Computed values

the tetragonal LaMn2Ge2 (101) surface [I4/mmm] (11.3 Å slab) was studied in DFT (PBE), where its calculated band gap equals 0.00 eV.

orthorhombic WPSb [Cmc21] was studied in r2SCAN+rVV10, where its calculated band gap equals 0.00 eV.

orthorhombic In4As3Sb [Pmm2] was studied in DFT (PBE), where its calculated band gap equals 0.00 eV.

Within non-SCC DFTB+LJ (tight binding), rhombohedral BN is found to have a calculated band gap of 3.94 eV. Measurements on it find an optical gap of 5.95 eV (3-layer polytype, 8 K, micro-photoluminescence).